{"formula": "ordered Ga0.5Al0.5Sb", "sg": "P-4m2", "xc": "mBJ", "calculated minimum direct band gap [eV]": 1.212}
{"formula": "zinc-blende ZnS", "sg": "F-43m", "case": "at 10 GPa", "xc": "GW (G0W0 from PBE)", "calculated minimum direct band gap [eV]": 3.842, "expt.": "ZnS (sphalerite, F-43m) at ambient pressure: band gap = 3.7 eV (0 K)"}
{"formula": "chalcopyrite CuGaSe2", "xc": "HSE", "calculated minimum direct band gap [eV]": 1.357, "expt.": "band gap = 1.66 eV (chalcopyrite)"}
{"formula": "wurtzite BP", "sg": "P63mc", "case": "at 4 GPa", "xc": "B3LYP", "calculated minimum direct band gap [eV]": 4.296, "expt.": "BP (F-43m): smallest direct gap = 4.25 eV (film, photo- and electroreflectance)"}
{"formula": "3C-SiC", "case": "-1% uniaxial strain along [001]", "xc": "GGA-PBEsol", "calculated minimum direct band gap [eV]": 4.447, "expt.": "unstrained SiC (cubic, F-43m): smallest direct gap = 6.0 eV (300 K)"}
{"formula": "ordered In0.5Al0.5P", "sg": "P3m1", "case": "-1.5% biaxial strain in the (0001) plane", "xc": "GGA-PBEsol", "calculated minimum direct band gap [eV]": 1.509, "expt.": "In0.5Al0.5P (alloy, F-43m): smallest direct gap = 2.69 eV (film, 5 K)"}
{"formula": "brucite MgH2O2", "sg": "P-3m1", "xc": "GW (G0W0 from PBE)", "calculated minimum direct band gap [eV]": 7.466}
{"formula": "ZnSe", "case": "at 0.5 GPa", "xc": "GW (G0W0 from PBE)", "calculated minimum direct band gap [eV]": 2.155, "expt.": "ZnSe (F-43m) at ambient pressure: band gap = 2.6 eV (300 K)"}